Simulation summary

Formula, Space group, Case, measured, Theory, Remark, Calculated band gap [eV]
zinc aluminum selenide, "I4̄2m, #121", -, "ZnAl2Se4 (phase not stated): band gap = 3.68 eV (single crystal, 10 K, direct, A exciton series limit, E||c, excitonic reflection spectra)", DFT-HSE06, -, 3.12
LiSrSb, "P4/nmm, #129", -, -, LMBJ, -, 1.19
La₅YAu₄Hg₂, "I4mm, #107", -, -, optB86b-vdW, -, 0.00
1T-palladium diselenide, "P3̄m1, #164", pressure: 5 GPa, "PdSe2 (orthorhombic, Pbca): band gap = 0.4 eV (polycrystal, thermal gap, p-type)", PBEsol+DMFT, -, 0.00
KInCl₃, "R3, #146", "+1% biaxial strain parallel to (0001), zero out-of-plane strain", -, evGW0@r2SCAN, -, 4.69
Lu₃AlO, "Pm3̄m, #221", -, -, DFT-r2SCAN, -, 0.00
MgLaAgP₂, "Cm, #8", -, -, DFT-HSE06, -, 1.29
W2MoGeC4, P3m1, -, -, HSE03, -, 0.00
chalcopyrite lithium gallium telluride, -, -, "band gap = 2.41 eV (chalcopyrite, single crystal, 298 K)", HSE06@PBE, -, 2.39
lithium azide, "C2/m, #12", -, -, DFT-HSE06, -, 5.02
Ta2NbRu6Pt3, C2/m, at 4 GPa, -, DFT-HSE06, -, 0.00
LuCuO₂, "P6₃/mmc, #194", -0.5% equibiaxial strain in (101̄0), -, DD-RSH-CAM, -, 4.94
beryllia, "I4/m, #87", -, BeO (adamantine): band gap = 10.5 eV (300 K), r2SCAN50, -, 11.67
InAl₃P₂As₂, "P3m1, #156", -, -, DFT-HSE06, -, 2.26
Hg₂Ga₂Se₃Te, "R3m, #160", fixed In₂Ga₂Se₃Te cell, -, HSE06+D3(BJ), doubtful, 0.23
CuNb3O8, C2/c, -, "CuNb3O8 (P21/c): band gap = 1.27 eV (powder, optical absorption edge)", DFT-HSE06, -, 1.83
Cu₂InGaS₄, "I4̄, #82", sheared by +1.8% between the [001] and [110] axes, -, DFT-HSE06, -, 1.69
Mg₄Hg₂Se₄TeS, "Cm, #8", -, -, DFT-HSE06, -, 1.39
NiAs-type PtSn, -, +0.8% equibiaxial strain in (112̄0), "unstrained PtSn (B8_1, P63/mmc): band gap = 0 eV (a metal, no gap)", revTPSS, -, 0.00
Li₃Ti₃Ir₃SnSi₂, "Imm2, #44", "+2.25% biaxial strain parallel to (100), zero out-of-plane strain", -, rev-vdW-DF2, -, 0.94
SiTeH2, Cm, -, -, DFT-HSE06, -, 2.09
Si₂Ge₃C, "Imm2, #44", sheared by +1.5% between the [010] and [100] axes, -, DFT-HSE06, doubtful, 0.26
YScN2, Cmmm, -, -, HSEsol+SOC, -, 0.91
ordered Mg₀.₄Zn₀.₆O, "I4/mmm, #139", -, "Mg0.4Zn0.6O (alloy, wurtzite, P63mc): optical gap = 4.35 eV (film, 298 K, approximate, excitonic absorption edge, barrier layers, optical transmittance)", SCAN, -, 2.22
Ba₂CaB₂O₆, "C2/m, #12", -, -, DFT-HSE06, -, 5.82
Ti₂Se, "P6₃/mmc, #194", fixed Ti₂Te cell, -, DFT-HSE06, -, 0.00
Rh₂Sb, "Fm3̄m, #225", -, -, OFR2, -, 0.00
CaMg₂Te₃, "P3̄m1, #164", -, -, TASK, -, 2.92
CsAuSe₃, "C2/c, #15", -, -, DD-RSH-CAM+SOC, -, 2.27
rutile-type zirconium oxide, -, +2% equibiaxial strain in (001), unstrained ZrO2 (P21/c): band gap = 5.3 eV, TASK, -, 4.68
L21 CrCo₂Al, -, +2% equibiaxial strain in (001), "unstrained CrCo2Al (L2_1, Fm-3m): band gap = 0 eV (metallic, no gap)", rSCAN, -, 0.00
K₂TlI₃, "Immm, #71", -, -, DFT (LDA), -, 3.05